## In4BAl3N8 in Cm, #8
PBE results
hole mass (harmonic mean over directions): 0.442 m_e

## Ag3Zn3AlSn in Pm, #6
PBEsol results
formation energy: 0.03 eV per atom

## Ti4ZnSiC2 in P-6m2, #187
PET-OMat-S (machine-learned potential) results
volume: 13.4 Å³ per atom

## Ga4N3Sb in P3m1, #156
r2SCAN results
formation energy: -0.37 eV per atom

## vanadium diselenide, free-standing 2D crystal
PBE results
formation energy: -0.72 eV per atom

## RbSbO2 in C2/c, #15
SevenNet-0 (machine-learned potential) results
formation energy: -1.55 eV per atom

## InGaO3 in R32, #155
PBEsol results
volume: 11.2 Å³ per atom
experiment: InGaO3 (P63/mmc): volume 11.42 Å³/atom (diffraction)

## WTiO4 in Cmmm, #65
r2SCAN results
density of states within about 0.2 eV of the Fermi level: 0.608 states/eV per atom

## potassium iodate in P1, #1
r2SCAN results
volume: 17.6 Å³ per atom
experiment: volume 17.78 Å³/atom (diffraction)

## germanium difluoride in Pnma, #62
PBEsol results
remark: doubtful
volume: 15.3 Å³ per atom
experiment: GeF2 (P212121): volume 16.73 Å³/atom (diffraction)

## Si2GeSn in P3m1, #156, at 1 gigapascals
LDA+SOC results
lowest optical phonon at the zone centre (negative if imaginary): 47.95 cm⁻¹

## In3Ga3S2Se4 in Cm, #8, -2.25% biaxial strain parallel to (001), zero out-of-plane strain
PBE+D3(BJ) results
energy relative to the unstrained cell: 6.584 meV/atom
mean in-plane stress, positive in tension: -1.862 GPa

## CaCoO2 in P4/mmm, #123
PBE results
magnetic moment: 0.51 μB per atom

## K2ClBr in R-3m, #166, under biaxial strain of +1.6% in the (0001) plane
HSE06@PBE results
computed smallest direct gap: 5.584 eV

## Sn2CSi in P2_1/m, #11
r2SCAN results
volume: 21.3 Å³ per atom

## YSnPI2 in P-6m2, #187, at 6 gigapascals
r2SCAN+rVV10 results
volume: 34.1 Å³ per atom

## V2TaTiC4 in P2/c, -1.5% biaxial strain in the (100) plane
PBE results
density of states within about 0.4 eV of the Fermi level: 0.407 states/eV per atom
mean in-plane stress, positive in tension: -9.616 GPa

## anti-Ruddlesden-Popper Ca4Sb2O in I4/mmm, #139, -3% biaxial strain parallel to (001), zero out-of-plane strain
PBEsol results
lowest optical phonon at the zone centre (negative if imaginary): 60.47 cm⁻¹

## Sc2YAlN4 in Cm, on the lattice of Sc2InAlN4
PBE results
mean distance to the nearest neighbour: 2.154 Å
mean distance from the Y site to its 6 nearest neighbours: 2.323 Å

## cubic perovskite cesium lead bromide
PBEsol results
electron effective mass: 0.19 electron masses

## Mo3VS2Te6 in Pmm2, #25, under biaxial strain of -1.5% in the (010) plane
rev-vdW-DF2 results
volume: 23.3 Å³ per atom

## InGa3Al2N6 in Cm, +2% uniaxial strain along [010], other dimensions held
HSE06@PBE results
computed smallest direct gap: 2.962 eV

## PtAuAg2Zn4 in Pmmm, on the lattice of PtAuCu2Zn4
PBE results
density of states within about 0.2 eV of the Fermi level: 0.270 states/eV per atom

## CoMnSbO6 in P42nm
r2SCAN results
largest spin moment on one atom: 3.030 μB

## Li2NbAsO6 in R3, #146
MACE-MPA-0 (machine-learned potential) results
lowest optical phonon at the zone centre (negative if imaginary): 128.0 cm⁻¹

## WTe2, sheet, +1.6% uniaxial strain in its plane, at right angles to a shortest lattice vector, other dimensions held
HSE06@PBE results
computed band gap: 1.55 eV

## Zn2MnGe2 in Imm2, #44
PET-OMat-S (machine-learned potential) results
remark: without LO-TO splitting
highest zone-center phonon: 244 cm⁻¹

## MnRuO3 in R3c, #161
CHGNet 0.3.0 (machine-learned potential) results
volume: 11.0 Å³ per atom

## cubic diamond (carbon), +4.5% strain along the [001] axis, no transverse cell relaxation
PBE results
mean distance to the nearest neighbour: 1.571 Å
shortest distance from C to its first shell of neighbours: 1.571 Å
longest distance from C to its first shell of neighbours: 1.571 Å

## aluminum niobate in I4_1/a, #88
PBE results
lowest optical phonon at the zone centre (negative if imaginary): 172.0 cm⁻¹

## FePt5 in P-3m1, #164
EAM (force field) results
shear modulus (Hill average): 65.50 GPa
Young's modulus (Hill average): 181.0 GPa
elastic constant C11: 377.5 GPa
elastic constant C12: 223.8 GPa
elastic constant C13: 196.4 GPa
elastic constant C33: 326.0 GPa

## Ga3AlSe6 in Cm, #8
PBE results
formation energy: -0.55 eV per atom